Li2SnCl6 (space group P-31m)
functional: r²SCAN+rVV10
theoretical minimum direct band gap: 3.46 eV

tetragonal copper beryllium aluminum telluride CuBe2AlTe4 (space group I-42m, no. 121)
functional: HSE06
theoretical minimum direct band gap: 2.45 eV

defect chalcopyrite In2HgTe4
functional: HSE06
theoretical minimum direct band gap: 1.30 eV
lab value: band gap 0.86 eV

monoclinic ZnBiO2Cl (space group P2_1/m, no. 11)
functional: HSE06
theoretical minimum direct band gap: 5.09 eV